Calculated properties

Compound	Space group	System	Method	Remark	V/N [Å³ per atom]	expt.
CuAs2O6	P-1	under uniaxial strain of -1.6% in the [010] direction	rev-vdW-DF2	-	14	-
Pd4FeSc5	P4/mmm	-	PBEsol	-	17	-
Ru2FeNb3Ti6	Cmmm	under uniaxial strain of -3% in the [100] direction	r²SCAN	-	16	-
Ir9CrV2	P4/mmm	-	MACE-MPA-0 (machine-learned potential)	-	14	-
L12 Pd3Ti	Pm-3m	under uniaxial strain of -1.2% in the [111] direction	PBEsol	-	14	unstrained Pd3Ti (Pm-3m): volume 13.94 Å³/atom (diffraction)
BiCd2PO6	Cmc2_1	-	PBEsol	-	13	-
Sn4Mn3PdY2	P-4m2	-	HSE06	-	23	-
Ag5Si	C2/m	-	r²SCAN	-	17	-
Mn2LaSr2O7	I4mm	FM state	r²SCAN	-	12	-
Ge2Sb2Se5	Cm	under uniaxial strain of +1% in the [100] direction	SOGGA	-	25	-
AlHf2O	P6_3/mmc	-	PBEsol	-	15	-
GdOH	R-3m	-	r²SCAN	-	13	-
ZnTa2O6	P42/mnm	-	N12-SX	-	12	ZnTa2O6 (Pbcn): volume 11.32 Å³/atom (diffraction)
WLiAgO4	C2	C2 ordering	PBEsol	-	14	-
CrCa2P3	P-1	-2% (001) biaxial strain	r²SCAN	-	20	-
magnesium scandium selenide (MgSc2Se4)	I-4	-	PET-OMat-S+D3(BJ) (machine-learned potential)	-	28	-
Ga3BP4	P-4m2	Pmm2 ordering	GFN1-xTB (tight binding)	-	20	-
Re3S3Se2Te	Cm	-	rev-vdW-DF2	-	20	-
Fe4Sb4Se3S	P1	at 10 GPa	r²SCAN	-	16	-
CaBaNH	P6_3mc	-	r²SCAN+D3(BJ)	-	19	-
AlS2	P-1	-	r²SCAN+D3(BJ)	-	22	-
RhIrSc3Ge	I4/mmm	-	PET-MAD-S 1.6 (machine-learned potential)	doubtful: it relaxed to a cell whose proportions differ from the given one's by over 8%	17	-
C4H6N2S2Sn	Pmmn	pressure: 3 GPa	SevenNet-0+D3(BJ) (machine-learned potential)	-	11	C4H6N2S2Sn (Pmmn) at ambient pressure: volume 13.92 Å³/atom (174 K, diffraction)
Ni3Nb4	P6/mmm	-	PBEsol	-	14	-